Calculated properties

crystal, symmetry, case, measured, method, remark, result
the gas-phase dissociation IrF(CO)2 → Ir(CO)2 + F, -, -, -, PBE0-D3(BJ)//ωB97X-D3(BJ), not checked against measurements, 0 K bond dissociation energy 4.68 eV
gas-phase dissociation InMe3(PMe3)⁺ → InMe3⁺ + PMe3, -, -, -, ωB97M-V//ωB97X-D3(BJ), not checked against measurements, D(0 K) 1.55 eV
"*SiCl2F2 → *SiClF2 + *Cl on t-WSi2(112) (tetragonal phase, Si-terminated)", -, -, -, rev-vdW-DF2, not checked against measurements, reaction energy for separately adsorbed reactants and products -1.34 eV
clean Mo(110), -, "reaction SiH2(NEt2)2 → C8H21N2Si* + H* (by C-H scission; SiH2(NEt2)2 = bis(diethylamino)silane) at a full inhibitor layer of (dimethylamino)trimethylsilane (bound by SiMe3(NMe2) → SiC5H14N* + ½ H2; 2.0 per nm²), 1.54 nm² surface unit cell, gas-phase pressure of 10 Pa", -, transition-state theory on rev-vdW-DF2//r2SCAN+rVV10, "not checked against measurements; assumes that the H is carried off; the inhibitors move aside, over an unknown barrier; with estimated vibrations", "log10 of the site-normalized net reaction rate in s⁻¹ at 150 °C, with competing channels neglected -9.1; log10 of the site-normalized net reaction rate in s⁻¹ at 250 °C, with competing channels neglected -8.0; log10 of the site-normalized net reaction rate in s⁻¹ at 350 °C, with competing channels neglected -7.2"
gas-phase reaction Sn(NMe2)2(OiPr)2 → Sn(NMe2)(OiPr)2 + NMe2, -, -, -, PBE0-D3(BJ), -, "Sn-N bond distance to the departing ligand in the reactant complex 2.002 Å; total Wiberg-Mayer bond order to the leaving ligand 0.82; relaxed force constant of the breaking bond 283 N/m; QTAIM charge of the leaving ligand in the reactant -0.51 e; bond snapping energy (electronic, unrelaxed fragments) 269 kJ mol⁻¹"
polar orthorhombic (Pca21) ZrO2 with Co on 3.12% of the cation sites and compensating vacancies on 1.56% of the O sites, -, "stress-free, one quasi-random Zr31CoO63 cell", -, r2SCAN+rVV10, -, volume per cation 33.88 Å^3; average polar anion displacement relative to the fluorite structure 0.274 Å; net spin moment per supercell from a spin-parallel start 3 Bohr magnetons
the intermediate in the aqueous cleavage of the Ga-As bond of Ga(OH)2(H2O)-AsH2 (a cluster model of GaAs) by water, -, "2 further explicit waters, in pure water, hydrolysis; at this point: with the bond whole and no new group other than water on the metal", -, ωB97M-V/SMD//B3LYP-D4, -, Ga–As(leaving group) Wiberg bond index 0.67; IAO partial charge of the central Ga 1.21 e; IAO charge on the leaving As 0.39 e
second transition state in the aqueous cleavage of the Si-H bond of SiH(SiH3)2-H (a cluster model of silicon) by OH⁻, -, "4 further explicit waters, etchant at 1 mol/L, associative path; at this point: Si-H breaks", -, B3LYP-D4/C-PCM, -, Si–H(leaving group) distance 2.272 Å; unsigned wavenumber of the imaginary mode 70 cm^-1
C, Fd-3m, "Ti on C's site, neutral, 1e20 defects/cm³", -, PBEsol (partly with r2SCAN force constants) + T-matrix and Boltzmann transport, "the same calculation in r2SCAN missed its lab check; from a small supercell, whose images affect the defect strongly", ⟨τph-def⁻¹⟩ at 4 THz 0.98 ns⁻¹; ⟨τph-def⁻¹⟩ at 6 THz 10 ns⁻¹; ⟨τph-def⁻¹⟩ at 8 THz 250 ns⁻¹; ⟨τph-def⁻¹⟩ at 12 THz 140 ns⁻¹; ⟨τph-def⁻¹⟩ at 16 THz 150 ns⁻¹; ⟨τph-def⁻¹⟩ at 24 THz 130 ns⁻¹
C49 ZrSi2, -, unit cell chosen so that c < a < b, "a = 3.698, b = 14.761, c = 3.665 Å (X-ray powder diffraction, on the paper's own axes)", r2SCAN, -, lattice parameter a 3.688 Å; b-axis lattice constant 14.865 Å; c lattice constant 3.666 Å
3C-SiC, -, Sc substituting for Si, -, r2SCAN with HSE06 band edges + a polaron self-interaction correction, this method missed its lab check on levels, "E_ZPL (electron capture, initial charge 0) 1.54 eV; E_rel (e⁻ capture at q = 0) 0.38 eV; average phonon energy for electron capture in charge state 0 78 meV; Huang–Rhys factor (lower bound) for electron capture in the 0 charge state 4.9; classical activation energy for non-radiative electron capture by a centre of charge 0 0.89 eV; emission FWHM at room temperature for electron capture in charge state 0 0.42 eV"
aqueous oxidation of the Ge-Ge bond of Ge(GeH3)(OH)2-GeH3 (a cluster model of germanium) by peracetic acid with HF, -, "microsolvated by 3 additional waters, 1 M etchant with its components preassociated, oxidation via a stepwise route", -, ωB97M-V/C-PCM//B3LYP-D4, "this method missed its lab check; B3LYP-D4 and ωB97M-V disagree, so the saddle may be misplaced; probably too high, as this functional overestimates saddles with a long O-O bond; ωB97M-V's barriers for Ge and SiGe are far above those from measured etch rates", largest free energy barrier at 25 °C measured from the reactants or any preceding minimum 93.8 kJ mol⁻¹; log10(k_Eyring/s⁻¹) per bond at 25 °C with 1 mol/L pre-associated etchant -3.6
"polar orthorhombic (Pca21) HfO2 with Y on 3.12% of the cation sites, Gd on 3.12% of the cation sites and compensating vacancies on 1.56% of the O sites", -, "stress-free, one quasi-random Hf30YGdO63 cell, uniform polarization reversal with the polar and spacer layers swapping roles", -, HSE06 on r2SCAN+rVV10 geometries, "not checked against measurements; may be too low, as this method's own top may lie elsewhere; another path to the same state is lower", ferroelectric switching barrier 52.1 meV per formula unit
(2×1)-reconstructed Si(100) surface with each dimer atom capped by one Cl, -, "C atom (in C11H13Hf; bonded to H, 2 C and Hf; one of 10 alike) of reacted HfCp2Me2 (split into C11H13ClHf (with Cl from the slab, with no bond to the surface) and CH3 (on Si)), adsorbed at an areal density of 0.85/nm²", -, PBEsol ΔSCF on r2SCAN+rVV10 geometries, not checked against measurements; other products may be lower, "core-level C 1s binding-energy shift (relative to C bonded to H, 2 C and Hf in gaseous HfCp2Me2) -0.48 eV"
cod adsorbed on Ir(211), -, "cod: 1,5-cyclooctadiene", -, rev-vdW-DF2, this method missed its lab check, adsorption energy (negative values indicate binding) -3.26 eV; formation energy relative to CH4(g) and H2(g) 4.93 eV
β-Si3N4, -, "Hg substituting for Si, total magnetic moment 1 μB for q = -3 and 0 μB for q = -4", -, HSE06, "it has rearranged away from the named sites; one charge is never the lowest (negative U); an unsure charge correction; such barriers missed their lab check, and real ones can be far lower", "classical electron trapping barrier from configuration-coordinate potential energy curves, defect charge -3 before capture 0.00 eV; ΔEb for e⁻ capture (Marcus), initial charge state -3 0.00 eV"
formation of the Mo(CO)3⁻ product ion from gas-phase Mo(CO)3(NH3)⁻ by NH3 loss, -, -, -, ωB97M-V//ωB97X-D3(BJ), not checked against measurements, D(0 K) 0.77 eV
HfF4 (100) with one HfF4 unit added, -, "reaction Hf* + F* + HCl(g) → HfCl* + HF(g) at the added Hf atom (originally bonded to 6 F), 1.52 nm² surface cell", -, r2SCAN+rVV10, not checked against measurements, ligand uptake energy (negative = exothermic) 0.26 eV
am-InGaZnO4, -, "Zn atom (bonded to 4 O; 3.48 Å from the defect) at an O vacancy holding two H (charge 0; as two H on metals; the missing O was bonded to 2 In, 1 Ga and 1 Zn; nearest metals In at 2.1 Å, Zn at 2.2 Å, Ga at 2.3 Å, In at 2.6 Å and Zn at 3.0 Å)", -, LAK on r2SCAN geometries, such values missed their lab check; a learned potential made the glass, ⁶⁷Zn C_Q -16.8 MHz
amorphous 10:1:1 indium-gallium-zinc oxide, -, "In atom (bonded to 5 O; 3.58 Å from the defect) at interstitial H (charge -1; as a hydroxyl; nearest metals In at 2.6 Å, Ga at 2.6 Å, Ga at 2.8 Å, In at 2.8 Å and In at 3.1 Å)", -, r2SCAN, "not checked against measurements; a learned potential made the glass; it may ionize in a larger cell; metals trap two of the electrons, and in HSE06 such forms are almost never as stable as charge +1; includes a lasting rearrangement of the glass; without the cell's charged background, about 0.2 eV higher per unit of positive charge; with the core hole its sign may differ", "initial-state indium 1s core-electron binding energy minus its mean value in the film without defects 0.03 eV; In 1s binding energy shift in the initial-state approximation, relative to the same atom without the defect 0.11 eV"
BPSG with an atomic ratio B:P:Si = 3:2:14 (modeled as Si28B6P4O75), -, "reaction P=O + NH3 → P(NH2)-OH of one molecule with one P=O bond, at one 1.46 Å bond picked for a low product, with the attacked P bonded to 4 O, and the double bond's O to 1 P", -, PBE0-D3(BJ) on r2SCAN+rVV10 geometries, "barely checked against measurements; the glass is a bond-switching model; other bonds change too; probably about 0.2 eV too low, to judge by coupled cluster on molecules; includes the molecule's move from another atom, where it may react more easily", E_act with respect to the molecule's most favorable state next to the bond 3.49 eV
a-SiO2 with a surface OH coverage of 4.1 per nm², -, "reaction SiMe2(nBu)(NMe2) → SiC8H21N(H)* (in which the surface's O-H bond parts, with what it took from the surface in brackets; SiMe2(nBu)(NMe2) = butyl(dimethylamino)dimethylsilane), 1.45 nm² supercell", -, HSE06-D3(BJ)//r2SCAN+rVV10, r2SCAN+rVV10 missed its lab check on barriers; one patch of a glass that a learned potential made; the saddle may be that of another motion; the slab has a lower form, transition-state energy relative to the adsorbed state 0.36 eV; ΔE‡ relative to the separated reactants -0.93 eV
CH3F adspecies on the Al termination of Al3Ta(110), -, -, -, rev-vdW-DF2, -, "d_min(F–Al), adsorbate F to surface Al 2.27 Å; max. C-H bond length (adsorbate) 1.10 Å; intra-adsorbate C–F bond length 1.44 Å"
CoCp(CO)2 adsorbed on bare C54-TiSi2(001), -, molecularly adsorbed at 0.64 per nm², -, r2SCAN+rVV10, "the thin slab distorts; the surface is metastable, as it has a lower form; at best metastable, as a reacted form is lower in r2SCAN+rVV10; a bond of the surface opens", d_min(Co_ads-Ti_surf) 2.69 Å; d_min(Co_ads-Si_surf) 2.54 Å; d_min(C_ads-Ti_surf) 2.12 Å; d_min(C_ads-Si_surf) 1.88 Å; d_min(O_ads-Ti_surf) 2.04 Å; d_min(O_ads-Si_surf) 1.78 Å